USi3 (uranium trisilicide) (space group No. 221) / BLYP / volume: 18 Å³ per atom; vs experimental value: volume = 16.36 Å³/atom (diffraction)